[PBE+D3(BJ)] trigonal WNbS2Se2 (P3m1): V/N = 19.2 Å³/atom
[r²SCAN] orthorhombic Al4O5 (Cmcm): V/N = 10.2 Å³/atom
[rev-vdW-DF2] hexagonal WMoTe4 (P-6m2), under 1 GPa: V/N = 25.0 Å³/atom
[PBEsol] cubic Ca2OsH6 (Fm-3m), (110) plane strained biaxially by -1%: V/N = 10.0 Å³/atom
[PBEsol] hexagonal SiSn (P63mc): V/N = 26.8 Å³/atom
[SevenNet-l3i5 (machine-learned potential)] Li3Ag (Fm-3m): V/N = 17.0 Å³/atom
[PBEsol] monoclinic YScSi2O7 (C2), +1% uniaxial deformation along [100]: V/N = 12.2 Å³/atom
[PBEsol] Sr2ZnWO6 (P21/c), -1.5% uniaxial strain along [010]: V/N = 12.4 Å³/atom; vs measured: unstrained Sr2ZnWO6 (P21/c): volume 12.52 Å³/atom (diffraction)
[PBEsol] hexagonal CaGa2 (P6/mmm): V/N = 21.4 Å³/atom
[PBE] beta-Sn (I41/amd): V/N = 28.4 Å³/atom; vs measured: volume 27.06 Å³/atom (298 K, diffraction)
[revPBE] hexagonal FeSe (P63/mmc), spin polarization neglected: V/N = 14.7 Å³/atom; vs measured: FeSe (P63/mmc): volume 17.02 Å³/atom (diffraction)
[PBEsol] MnRuNiGe (F-43m): V/N = 12.6 Å³/atom
[rigid-ion Morse (force field)] cubic BaSrTiSnO6 (F-43m), (001) plane strained biaxially by -4.5%: V/N = 12.5 Å³/atom
[CHGNet 0.3.0 (machine-learned potential)] rock-salt GeTe: V/N = 27.2 Å³/atom; vs measured: volume 27.16 Å³/atom (diffraction)
[PBEsol] trigonal Cu2CdSnO4 (P-3m1): V/N = 14.5 Å³/atom
[PET-OMat-S (machine-learned potential)] Ta2AsP (Imm2): V/N = 16.7 Å³/atom